First-principles data

Crystal & Symmetry & Case & Theory & Remark & Formation energy from the elements [eV per atom] & experiment \\
\hline
gamma-InSe & R3m & - & PBE+D3(BJ) & - & -0.5 & formation enthalpy -118 kJ/mol (rhombohedral, 298 K) \\
NbWMoReS8 & Pmm2 & - & r2SCAN+rVV10 & - & -0.9 & - \\
In2Al5AsSb3P3 & Cm & - & LDA & doubtful: it includes the strain energy of another functional's geometry & -0.3 & - \\
MgZnSn2O6 & R3 & - & GGA-PBE & - & -1.8 & - \\
Sr6PbSnO2 & P4/mmm & - & LDA & - & -1.7 & - \\
InGa3PBi2Sb & Cm & - & GGA-PBE & - & -0.1 & - \\
ZnIn2TeSe3 & Cm & - & PBE+D3(BJ) & - & -0.5 & - \\
GeBiSbTe4 & R3m & 2D sheet, layer count 1 & MACE-MPA-0 (machine-learned potential) & doubtful: it includes the strain energy of another functional's geometry & -0.2 & - \\
Na4GeO3 & Cc & - & r²SCAN & doubtful: it includes the strain energy of another functional's geometry & -1.6 & - \\
CsRbNa4B2O6 & Pmm2 & - & r²SCAN & doubtful: it includes the strain energy of another functional's geometry & -2.2 & - \\
Ti2IrCo2Al & Amm2 & - & GGA-PBEsol & - & -0.5 & - \\
Ba3CdGe4Si & Cm & - & PET-MAD-S 1.6 (machine-learned potential) & - & -0.5 & - \\
MgAlInS4 & Imma & - & GGA-PBE & - & -1.0 & - \\
Sr6SnGeO2 & P4/mmm & - & GGA-PBE & doubtful: it includes the strain energy of another functional's geometry & -1.4 & - \\
MgCdSn2O6 & Cm & - & GGA-PBE & - & -1.7 & - \\
SnGeSi2O8 & Immm & - & r2SCAN+D3(BJ) & doubtful: it includes the strain energy of another functional's geometry & -2.4 & - \\
ZnCd2F2Br4 & I4/mmm & - & r²SCAN & doubtful: it includes the strain energy of another functional's geometry & -1.4 & - \\
beta-quartz SiO2 & - & - & WC & doubtful: it includes the strain energy of another functional's geometry & -2.8 & SiO2 (trigonal, P3121): formation enthalpy -910.86 kJ/mol (298 K) \\
Hf3Co2Si3 & Cmcm & - & LDA & doubtful: it includes the strain energy of another functional's geometry & -0.9 & - \\
Bi2O2Se & I4/mmm & - & MACE-MPA-0+D3(BJ) (machine-learned potential) & - & -1.2 & formation enthalpy -438 kJ/mol, or -0.907 eV per atom (give or take 0.035, at 298 K, from decomposition pressures) \\
AlB2-type ZrB2 & - & - & r²SCAN & - & -1.1 & formation enthalpy -73.8 kcal/mol (298 K) \\
PbCd5S5Te & Cm & - & PET-OMat-S+D3(BJ) (machine-learned potential) & - & -0.6 & - \\
stibioclaudetite (SbAsO3) & - & - & PBE+D3 & doubtful: it includes the strain energy of another functional's geometry & -1.3 & - \\
MnP-type NiSi & Pnma & - & WC & doubtful: it includes the strain energy of another functional's geometry & -0.6 & formation enthalpy -89.6 kJ/mol, or -0.464 eV/atom (298 K) \\